First-principles data

LAK predicts that LiLuNiSi (No. 216) has a volume of 15 Å³/atom.
hybrid DFT (HSE06) predicts that IrGe4 (No. 152) (+1% axial strain in the [11-20] direction) has a volume of 17 Å³/atom.
hybrid DFT (HSE06) gives Ga3Al3Sb2PAs3 (Cm) a volume of 24 Å³/atom.
DFT (PBEsol) gives MoNbCSi (No. 160) (under 3 GPa) a volume of 13 Å³/atom.
WC predicts that Cs3AlF6 (Fm-3m) has a volume of 20 Å³/atom. Measurements on it find a volume of 20.26 Å³/atom (diffraction).
DFT (r2SCAN) predicts that GeTeF6 (No. 148) (under 5 GPa) has a volume of 14 Å³/atom.
SevenNet-l3i5 (machine-learned potential) predicts that Ba3SrTa2O9 (No. 176) has a volume of 17 Å³/atom. Experiment gives Ba3SrTa2O9 (P63/m) a volume of 16.35 Å³/atom (diffraction).
MACE-MPA-0 (machine-learned potential) predicts that AuAlTi2O6 (No. 123) (under 9 GPa) has a volume of 11 Å³/atom.